Calculated properties

r2SCAN linear response, Monte Carlo predicts that monoclinic FeCsO2 (Cc) (transition: Curie) has a Curie temperature from linear-response exchange parameters of 1053 K.
PBE linear response, Monte Carlo gives cubic TcReBa2O6 (Fm-3m) (transition: Curie) a Curie temperature from linear-response exchange parameters of 878 K.
r2SCAN linear response, Monte Carlo gives rhombohedral CoNiO2 (R-3m) (transition: Curie) a Curie temperature from linear-response exchange parameters of 453 K.
PBE linear response, Monte Carlo predicts that XA-type CoFe2Si (transition: Curie) has a Curie temperature from linear-response exchange parameters of 1017 K.
PBE linear response, Monte Carlo gives Y2FeGa6 (Fm-3m) (transition: Curie) a Curie temperature from linear-response exchange parameters of 173 K.
PBE linear response, Monte Carlo predicts that monoclinic Co2SeS3 (Pm) (transition: Curie) has a Curie temperature from linear-response exchange parameters of 358 K.
PBE+U linear response, Monte Carlo predicts that tetragonal Fe3O4 (I4_1/amd) (transition: Curie) has a Curie temperature from linear-response exchange parameters of 277 K. As measured, Fe3O4 (magnetite, Fd-3m) has a Curie temperature of 580 °C (natural sample).
PBE linear response, Monte Carlo gives tetragonal IrFe2Si (P4/nmm) (transition: Curie) a Curie temperature from linear-response exchange parameters of 1121 K.
r2SCAN linear response, Monte Carlo predicts that Sr4CrOsTc2O12 (P4/m) (transition: Curie) has a Curie temperature from linear-response exchange parameters of 675 K.
PBE linear response, Monte Carlo gives rhombohedral Ru2LaKO6 (R32) (transition: Curie) a Curie temperature from linear-response exchange parameters of 169 K.
PBE+U linear response, Monte Carlo predicts that cubic OsCrBa2O6 (Fm-3m) (transition: Curie) has a Curie temperature from linear-response exchange parameters of 488 K.
PBE+U linear response, Monte Carlo predicts that triclinic V3O5 (P-1) (transition: Curie) has a Curie temperature from linear-response exchange parameters of 145 K.
r2SCAN linear response, Monte Carlo predicts that tetragonal TcReSr2O6 (I4/m) (transition: Curie) has a Curie temperature from linear-response exchange parameters of 961 K.
r2SCAN linear response, Monte Carlo predicts that Sr2CrOsO6 (R-3) (transition: Curie) has a Curie temperature from linear-response exchange parameters of 564 K. In the lab, it shows a Curie temperature of 725 K (roughly, by SQUID magnetometry, on a polycrystal).
r2SCAN linear response, Monte Carlo gives cubic Co8N (Fm-3m) (transition: Curie) a Curie temperature from linear-response exchange parameters of 1418 K.
r2SCAN linear response, Monte Carlo predicts that CuCoCr4S8 (F-43m) has a Curie temperature from linear-response exchange parameters of 339 K.